We ran r2SCANh on In3Hf4Ta3O20 (No. 2) and found that its ΔHf is -3.10 eV/atom.
When Cs2NaLuF6 (Fm-3m) is calculated with HSE, the ΔHf is -3.44 eV/atom.
We ran r2SCAN+U on Mn2VCl6 (P-31m) and found that its ΔHf is -1.58 eV/atom.
When Ba3Gd2Th5As10 (No. 164) is calculated with r2SCAN+rVV10, the ΔHf is -1.62 eV/atom.
We ran PBE+U on LaAc3Fe4O12 (No. 6) and found that its ΔHf is -2.75 eV/atom.
When P8O15 (No. 146) is calculated with r2SCAN+D4, the ΔHf is -1.84 eV/atom.
When lithium perchlorate (No. 215) is calculated with GGA-PBE, the ΔHf is -0.45 eV/atom. In the lab, LiClO4 (Pnma) shows a formation enthalpy of -380.74 kJ/mol (298.15 K).
When ZrAl (No. 166) is calculated with r²SCAN, the ΔHf is -0.54 eV/atom. As measured, ZrAl (Cmcm) has a formation enthalpy of -106 kJ/mol (Knudsen effusion).
We ran r²SCAN on NaY2C (No. 164) and found that its ΔHf is -0.28 eV/atom.
We ran r2SCAN+rVV10 on BaAl2Se4 (No. 97) and found that its ΔHf is -1.51 eV/atom.
When spinel MgRh2O4 is calculated with r2SCAN+rVV10, the ΔHf is -1.53 eV/atom.
We ran r2SCAN+rVV10 on Ag5Au3Hg4P8 (No. 10) and found that its ΔHf is -0.07 eV/atom.
We ran r²SCAN on Ta3V2WSi (No. 35) and found that its ΔHf is -0.24 eV/atom.
We ran r2SCAN+rVV10 on yttrium pentaphosphide (No. 11) and found that its ΔHf is -0.66 eV/atom.
When 3R-calcium digermanide (No. 166) is calculated with r²SCAN, the ΔHf is -0.56 eV/atom.
When Sc3TaCo4 (No. 229) is calculated with GGA-PBE, the ΔHf is -0.32 eV/atom.
When TmNi2B2 (No. 15) (no spin) is calculated with GGA-PBE, the ΔHf is -0.58 eV/atom.
We ran HSE on KYS2 (No. 166) and found that its ΔHf is -2.09 eV/atom.
We ran r²SCAN on K2Ag4S3 (No. 12) and found that its ΔHf is -0.61 eV/atom.
We ran r2SCAN+rVV10 on Ca2Mg2As2O (No. 139) and found that its ΔHf is -1.77 eV/atom.
When Ni2MnGeO6 (No. 12) is calculated with r2SCAN+rVV10, the ΔHf is -1.55 eV/atom.
We ran r²SCAN on Mo3S3Br (R-3) and found that its ΔHf is -0.81 eV/atom.
When Rb3(OH)3·2H2O (No. 6) is calculated with GGA-PBEsol, the ΔHf is -1.25 eV/atom.
We ran r²SCAN on Y3HgN (No. 221) and found that its ΔHf is -1.09 eV/atom.